Simulation summary

formula  symmetry  expt.  method  E_f [eV per atom]
cubic LiCu3TiS4  P-43m, cubic  -  PBE  -0.9
Nb5Ga3  I4/mcm  formation enthalpy -212 kJ/mol (powder, high-temperature direct synthesis calorimetry)  BEEF-vdW  -0.3
AlB2-type terbium diboride  -  -  BLYP  -0.5
1T-TiS2  P-3m1  formation enthalpy -407.1 kJ/mol (hexagonal, 298 K)  HSE06  -1.5